crystal & symmetry & measured & theory & volume [Å³/atom] \\
\hline
monoclinic Re3Tl2Se6 & #15 & volume = 23.44 Å³/atom (diffraction) & r2SCAN+rVV10 & 24 \\
Sr16AgNi15O48 & P1 & - & r2SCAN+U & 12 \\
BaTm2Te4 & Pnma & volume = 34.16 Å³/atom (diffraction) & r2SCAN+rVV10 & 34 \\
monoclinic Ir5Mn & #10 & - & r2SCAN meta-GGA & 14 \\
hexagonal Au3Pd2Y3 & #189 & - & r2SCAN meta-GGA & 21 \\
tetragonal Ti15RhPb16O48 & #107 & - & r2SCAN meta-GGA & 13 \\
tetragonal GaNi8 & #139 & - & r2SCAN meta-GGA & 11 \\
LiInO2 & R-3m & - & r2SCAN meta-GGA & 11 \\